| formula | symmetry | system | method | calculated electronic band gap [eV] | lab value |
|---|---|---|---|---|---|
| AlZn₂Au₄ | I4/mmm, No. 139 | (001)-plane biaxial strain: +2.4% | revTPSS | 0.00 | - |
| ordered Zr₀.₅Ti₀.₅O₂ | Pmmm, No. 47 | -2.4% strain applied along the [010] axis | rSCAN | 2.21 | unstrained Zr0.5Ti0.5O2 (alloy, Pbcn): band gap = 3.65 eV (diffuse reflectance at room temperature) |
| Nb2Ti3Si4 | P21/c | - | HSE06 | 0.00 | - |
| Cu3AgTiTe4 | I222 | -0.8% biaxial strain in the (001) plane | ωB97X | 5.38 | - |
| AlPt₃Mg₄ | P4/mmm, No. 123 | at the lattice parameters of Mg₄Pt₃In | LDA | 0.00 | - |
| SnCr₂MnO₆ | R3, No. 146 | - | TPSS | 1.08 | - |
| SnMoV₂ | Ama2, No. 40 | (010) biaxial strain, ε_∥ = +1.5%, ε_⊥ = 0 | PBEsol | 0.00 | - |
| FeSbSe | P21/c | +2.4% biaxial strain in the (001) plane | HSE06 | 1.17 | - |
| KLaZrTiO6 | F-43m | - | rev-vdW-DF2 | 2.32 | - |
| Li₂RbBrCl₂ | Immm, No. 71 | -0.8% strain applied along the [010] axis | r2SCAN | 5.64 | - |
| CuYS₂ | Pnma, No. 62 | - | DD-r2SCANH | 2.99 | - |
| C₂H₆Zn | P2₁/c, No. 14 | under 1 GPa pressure | HSE06+D3(BJ) | 5.53 | - |